Simulation summary

Within r²SCAN, Sr2CAs2ClBr (Cm) (-1.5% uniaxial strain along [010], other dimensions held) (remark: without LO-TO splitting) is found to have a highest Γ-point phonon frequency of 1123 cm-1.

Within GGA-PBEsol, CaMgTe₂ (R-3m) is found to have an electron effective mass m* of 0.32 mₑ.

LaNiPdAs2 (I-4m2) (+1% biaxial strain in the (110) plane) was studied in r²SCAN, where its mean atomic volume equals 18.6 Å3/atom.

Within rVV10, Zr3SSe5 (P31m) is found to have a mean atomic volume of 25.6 Å3/atom.

Within BEEF-vdW, ZrRhAu₂ (P4/mmm) (remark: without LO-TO splitting) is found to have a highest Γ-point phonon frequency of 171 cm-1.

Within HSE06+D3, LaPtI (P-3m1) (biaxially strained by +1.5% in the (0001) plane) is found to have a strain component in the direction normal to (0001) of -1.749 %.

4H-silver (P6₃/mmc) (uniaxially strained by -1.2% along [11-20]) was studied in GFN1-xTB (tight binding), where its mean atomic volume equals 18.9 Å3/atom. In experiments on unstrained Ag (P63/mmc), the volume is 18.04 Å³/atom (diffraction).

Heusler Co2MnGa (Fm-3m) (+1.6% uniaxial strain along [110], other dimensions held) was studied in r²SCAN (remark: without LO-TO splitting), where its highest Γ-point phonon frequency equals 277 cm-1. Experiment gives Co2MnGa (Fm-3m) a highest zone-centre phonon of 260 cm⁻¹ (film, room-temperature infrared reflectance and transmittance).

zinc selenide (ZnSe) (uniaxially strained by +1% along [110]) was studied in SCAN, where its mean atomic volume equals 22.5 Å3/atom. Measurements on unstrained ZnSe (F-43m) find a volume of 22.76 Å³/atom (diffraction).

Within GGA-PBEsol, AcAg₂BSe₃S (P1) is found to have a G_Hill of 24.41 GPa, a VRH Young's modulus of 65.40 GPa, a largest normal-mode wavenumber at the simulation cell's Brillouin-zone center of 643.1 cm-1, an excess enthalpy over a mechanical mixture of I222 AcAg₂BS₄ and I222 AcAg₂BSe₄ of 3.657 meV/atom, a ν_VRH of 0.340 and a longitudinal wave velocity of the polycrystalline aggregate of 3.786 km s⁻¹.

Within PET-OMat-S (machine-learned potential), Ti₂Al₃Ag₃ (Pm) (remark: doubtful: the cells may differ in a second way, such as a distortion that only some of them made, so their differences needn't come from the stated change) is found to have an E_form of -0.18 eV per atom.

L12 TiCo₃ was studied in r²SCAN (remark: doubtful), where its DOS within ~0.2 eV of E_F equals 0.817 states/eV per atom, its average band velocity magnitude at E_F equals 2.819 10⁵ m/s, its spin polarization ratio near the Fermi energy equals -92.64 % and its highest spin magnetic moment among all atomic sites equals 1.286 Bohr magnetons.

Within r²SCAN, IGZO (InGaZnO₄) (R3m) (under an applied pressure of 8 GPa) is found to have a lattice parameter a of 3.276 Å, a c of 25.44 Å, a D_calc of 6.615 g/cm^3, an avg. NN distance r_NN of 1.958 Å, a shortest center-to-vertex distance in the Zn coordination polyhedron of 1.941 Å and a longest Zn bond length in the first coordination shell of 1.968 Å. Measurements on InGaZnO4 (R-3m) find a density of 6.1 g/cm³ (single crystal, epitaxial film, X-ray reflectivity).

RuRhNiAl₃ (P4mm) was studied in GGA-PBEsol, where its electrical resistivity at 300 K equals 8.5 μΩ-cm.

Within HISS, Sr₂CoO₂Cl₂ (I4/mmm) is found to have a highest spin magnetic moment among all atomic sites of 2.665 Bohr magnetons.

Within MS-B86bl, RhPb2 (I4/mcm) is found to have a mean atomic volume of 22.0 Å3/atom. Experimentally, it has a volume of 21.64 Å³/atom (diffraction).